First-principles data

formula  symmetry  case  lab value  functional  remark  result
Ni4Mg3In5  P-43m  on the lattice of Pt4Mg3In5  -  HISS  -  DOS near EF (about ±0.4 eV) 0.432 states/eV per atom
Sc2PbSnO6  R3, no. 146  +3% biaxial strain in the (0001) plane, other dimensions held  -  r²SCAN  -  lowest zone-centre optic mode frequency (negative when imaginary) 68.08 1/cm
delafossite silver gallium oxide  R-3m, no. 166  -2% biaxial strain in the (0001) plane  unstrained AgGaO2 (α, R-3m): band gap = 2.4 eV  HSE06  -  computed band-gap energy 2.03 eV
Hf2AlN  R-3m, no. 166  -  -  PBEsol  -  ρ(300 K) 21.9 uOhm cm
Ag2CdSnSeS3  Pm, no. 6  -  -  PBEsol  -  isotropic shear modulus μ (Hill approximation) 11.78 GPa; Young's modulus E in the Hill approximation 32.92 GPa; highest phonon frequency at q = 0 for the cell used in the calculation 328.6 1/cm; formation energy referenced to the Pm phases of Ag2CdSnS4 and Ag2CdSnSe4 11.10 meV per atom; Poisson's ratio from the Hill-averaged bulk and shear moduli 0.397; polycrystalline longitudinal elastic wave velocity vl 3.630 km/s
Li2CaGeSe2S2  Fmm2, no. 42  -  -  EV93  -  mean high-frequency relative permittivity 5.229; zero-frequency electronic refractive index (directional average) 2.287
WRuNi2  I4/mmm  -  -  PBEsol  -  compression modulus 292 GPa
W2S3Te  P3m1  -  -  HSE06+D3(BJ)  -  computed direct band gap 1.373 eV
MgLaPdSi2  I-4m2, no. 119  -  -  PBEsol  -  ab-plane ρ × λ 21.21 10⁻¹⁶ Ω m²; ρλ product along [001] 24.41 10⁻¹⁶ Ω m²; Poisson's ratio from the Hill-averaged bulk and shear moduli 0.238; polycrystalline longitudinal elastic wave velocity vl 5.736 km/s; polycrystalline shear wave velocity 3.364 km/s; ΘD (elastic) 417.6 K
MgO  P42/mnm  -0.5% uniaxial strain along [110]  unstrained MgO (Fm-3m): band gap = 7.8 eV  DD-r²SCANH  -  computed band-gap energy 7.00 eV
Ba2NI  R-3m, no. 166  -  -  HSE06  -  computed direct band gap 1.984 eV; hole effective mass mh* harmonically averaged over directions 1.602 m0
MnGa2S4  I-4  -1.5% biaxial strain in the (001) plane  -  PBEsol  -  largest atomic spin magnetic moment 4.074 μ_B; strain energy per atom 1.548 meV per atom; average in-plane stress (σxx + σyy)/2 (tensile > 0) -0.805 GPa
Hf2NbSe2Te4  P3m1, no. 156  +0.5% uniaxial strain along [11-20]  -  TM  -  DOS near EF (about ±0.2 eV) 0.404 states/eV per atom
Cs2NaAlH6  Fm-3m  -  -  LDA  -  enthalpy of formation -0.39 eV atom⁻¹
SrB2SiS6  P1, no. 1  on the lattice of BaB2SiS6  -  r²SCAN+D4  -  computed direct band gap 3.369 eV
ZnO  P3m1  -  ZnO (P63mc): volume = 11.90 Å³/atom (298 K, diffraction)  CHGNet 0.3.0+D3(BJ) (machine-learned potential)  -  mean atomic volume 12.1 Å3/atom
Zr4SnC2Sb  P-6m2  -  -  r²SCAN  -  ρ(300 K) 29.3 uOhm cm
YSc3In2N6  P3m1  +4.5% biaxial strain in the (10-10) plane  -  r²SCAN  without LO-TO splitting  highest optical phonon frequency at Γ 602 1/cm
MgSc2Pd3  P4/mmm, no. 123  -  -  PET-OMat-S (machine-learned potential)  -  isotropic shear modulus μ (Hill approximation) 32.51 GPa; Young's modulus E in the Hill approximation 87.85 GPa; elastic stiffness coefficient c11 125.5 GPa; elastic stiffness coefficient c12 87.95 GPa; elastic stiffness coefficient c13 85.34 GPa; elastic stiffness coefficient c33 118.6 GPa
ordered Ga0.5Al0.5BN2  Pm, no. 6  +3% biaxial strain in the (010) plane  -  PET-OMat-S (machine-learned potential)  -  mean atomic volume 8.8 Å3/atom
chalcopyrite zinc tin phosphide  I-42d, no. 122  +0.8% biaxial strain in the (100) plane  -  r²SCAN  -  strain energy per atom 1.028 meV per atom; average in-plane stress (σxx + σyy)/2 (tensile > 0) 0.899 GPa
Ag2CO3  P21/m  -0.75% biaxial strain in the (010) plane  -  HSE06  without LO-TO splitting  highest optical phonon frequency at Γ 1561 1/cm
wurtzite gallium arsenide  -  +2.25% shear strain between [0001] and [11-20]  -  PBEsol  -  lowest zone-centre optic mode frequency (negative when imaginary) 53.94 1/cm
cuprous aluminum tetrachloride  I-4, no. 82  -  -  HSE06  -  enthalpy of formation -1.34 eV atom⁻¹